Computed values

crystal	space group	case	functional	result	observed
GaS	R-3m, No. 166	+1.5% shear strain between [11-20] and [0001]	PET-OMat-S+D3(BJ) (machine-learned potential)	wavenumber of the lowest-lying optical phonon at the Brillouin zone centre (negative if imaginary) 64.96 cm-1	-
Sr2AuSb	P4/mmm	-	GAM	wavenumber of the lowest-lying optical phonon at the Brillouin zone centre (negative if imaginary) 38.64 cm-1	-
SrCu	R-3m	-2% uniaxial strain along [0001]	DFT-PBEsol	wavenumber of the lowest-lying optical phonon at the Brillouin zone centre (negative if imaginary) 73.43 cm-1	-
ordered Sc0.5In0.25Al0.25N	Pm, No. 6	-	DFT-PBEsol	wavenumber of the lowest-lying optical phonon at the Brillouin zone centre (negative if imaginary) 113.2 cm-1; ε∞ (isotropic average) 6.444; n∞ (orientational average) 2.538	-
Ba2SrRuS6	I4/m, No. 87	-	SevenNet-l3i5 (machine-learned potential)	wavenumber of the lowest-lying optical phonon at the Brillouin zone centre (negative if imaginary) -44.55 cm-1	-
Sn3ZrS7Te	P3m1, No. 156	-	r2SCAN+D3(BJ)	wavenumber of the lowest-lying optical phonon at the Brillouin zone centre (negative if imaginary) 17.53 cm-1	-
Sn7S2SeTe4	R3m, No. 160	-	DFT (r2SCAN)	wavenumber of the lowest-lying optical phonon at the Brillouin zone centre (negative if imaginary) 18.56 cm-1	-
TaSi2	Fddd, No. 70	+4.5% shear strain between [100] and [001]	DFT-PBEsol	wavenumber of the lowest-lying optical phonon at the Brillouin zone centre (negative if imaginary) 142.1 cm-1	-
RuIn3	P42/mnm, No. 136	-	DFT (r2SCAN)	wavenumber of the lowest-lying optical phonon at the Brillouin zone centre (negative if imaginary) 48.36 cm-1	-
Hf3Si4C7	R3m, No. 160	on the lattice of Ti3Si4C7	DFT-PBEsol	wavenumber of the lowest-lying optical phonon at the Brillouin zone centre (negative if imaginary) -57.41 cm-1	-
Mg5ZnS2Se2Te2	P1, No. 1	-	DFT (r2SCAN)	wavenumber of the lowest-lying optical phonon at the Brillouin zone centre (negative if imaginary) 52.68 cm-1	-
LiRhF4	Cmmm, No. 65	-1.2% uniaxial strain along [010]	PET-MAD-S 1.6 (machine-learned potential)	wavenumber of the lowest-lying optical phonon at the Brillouin zone centre (negative if imaginary) 38.04 cm-1	-
EuGe2-type BaSi2	-	-	PET-MAD-S 1.6 (machine-learned potential)	wavenumber of the lowest-lying optical phonon at the Brillouin zone centre (negative if imaginary) 135.1 cm-1	-
Sr3STe2	I4/mmm, No. 139	-	PET-MAD-S 1.6 (machine-learned potential)	wavenumber of the lowest-lying optical phonon at the Brillouin zone centre (negative if imaginary) 45.70 cm-1	-
ordered SrSe0.5Te0.5	R-3m, No. 166	-	DFT (r2SCAN)	wavenumber of the lowest-lying optical phonon at the Brillouin zone centre (negative if imaginary) 96.00 cm-1; ε∞ (isotropic average) 5.056; mean phonon thermal conductivity κph at a temperature of 300 K 6.944 W m-1 K-1; lattice thermal conductivity perpendicular to the c axis at 300 K 6.617 W m-1 K-1; κL,c(300 K) 7.597 W m-1 K-1; average lattice thermal conductivity of the isotopically pure crystal at 300 K 7.214 W m-1 K-1	-
scheelite-type PbMoO4	-	-	DFT-PBEsol	wavenumber of the lowest-lying optical phonon at the Brillouin zone centre (negative if imaginary) 62.73 cm-1; mean phonon thermal conductivity κph at a temperature of 300 K 1.346 W m-1 K-1; lattice thermal conductivity perpendicular to the c axis at 300 K 1.410 W m-1 K-1; average lattice thermal conductivity of the isotopically pure crystal at 300 K 1.349 W m-1 K-1	thermal conductivity 1.5 W/(m K) (same along a and c), thermal conductivity 1.5 W/(m K) (295 K, quoted from Pinnow et al.)